Simulation summary

Formula & Space group & Case & Theory & Remark & Result & lab value \\
\hline
Zr2Pt2GaAl & P-6m2 & +6.75% shear strain between [1-100] and [0001] & PET-OMat-S (machine-learned potential) & - & strain-induced change in total energy 9.212 meV per atom; shearing stress 2.589 GPa & - \\
Y3CuO6 & P-1 & - & N12 & - & atomic volume 12.6 A^3/atom & - \\
Pb3 Se5 Sn2 & I4/mmm & (001) plane strained biaxially by -0.5% & r²SCAN & - & strain perpendicular to the (001) plane 0.080 % & - \\
Ce2 In8 Pd1 & P4/mmm & +1.5% strain applied along the [100] axis & PET-OMat-S (machine-learned potential) & - & atomic volume 25.3 A^3/atom & - \\
Cr2S2ClI & Pmm2 & - & rev-vdW-DF2 & - & maximum local spin moment 2.921 μB & - \\
C₄H₆N₂Te₂Ge & Pmmn & - & rVV10 & doubtful: it relaxed to a cell whose proportions differ from the given one's by over 8% & directional harmonic mean hole mass ⟨1/m_h*⟩⁻¹ 1.517 m_0; VRH shear modulus G 3.52 GPa; VRH-averaged elastic modulus E 9.35 GPa; ν_H 0.327 & - \\
Ga2 In4 S1 Se5 & P3m1 & - & PET-MAD-S 1.6+D3(BJ) (machine-learned potential) & - & atomic volume 27.1 A^3/atom & - \\
SnC2N2O2 & P-1 & - & rev-vdW-DF2 & - & directional harmonic mean hole mass ⟨1/m_h*⟩⁻¹ 1.201 m_0 & - \\
Ag2 Ga1 Pd4 Zn1 & P4/mmm & - & rMS-RPBEl & - & electronic DOS in a window of about ±0.2 eV centered on the Fermi energy 0.274 states/eV per atom & - \\
fluorite-type TiH₂ & - & +2% strain applied along the [110] axis & LAK & - & atomic volume 7.3 A^3/atom & unstrained TiH2 (Fm-3m): volume 7.42 Å³/atom (diffraction) \\
Al3 Ba1 Cu6 Eu2 & C2/m & (010) plane strained biaxially by +3.6% & HSE12s & - & electronic DOS in a window of about ±0.4 eV centered on the Fermi energy 0.426 states/eV per atom; spin polarisation near the Fermi level -5.43 %; maximum local spin moment 7.020 μB & - \\
Co2B & I4/mcm & +2.4% biaxial strain in the (001) plane, other dimensions held & r²SCAN & - & net magnetic moment μ 0.92 μB per atom & unstrained Co2B (I4/mcm): saturation moment per atom 0.5222 μB (single crystal, easy-axis spontaneous magnetization from Arrott-Belov plots) \\
Ba2 Fe1 O6 Ru1 & Fm3̄m & -0.75% strain applied along the [111] axis & PET-OMat-S (machine-learned potential) & - & atomic volume 13.2 A^3/atom & - \\
Lu1 O6 Sb1 Sr2 & C2/m & - & r²SCAN & - & photon energy at which the absorption coefficient reaches 10 μm⁻¹ 5.307 eV; reflectivity at 589 nm 10.64 %; refractive index at 589 nm 1.968; 589 nm extinction coefficient 0.000; refractive index at 193 nm 2.340; 193 nm extinction coefficient 0.330 & - \\
Cd1 Pb3 S4 & Imma & - & MS0 & doubtful: it includes the strain energy of another functional's geometry & ΔE_f -0.49 eV per atom & - \\
Rn & Fm3̄m & - & HSE06+D3 & - & conduction-band effective mass 0.37 m_0 & - \\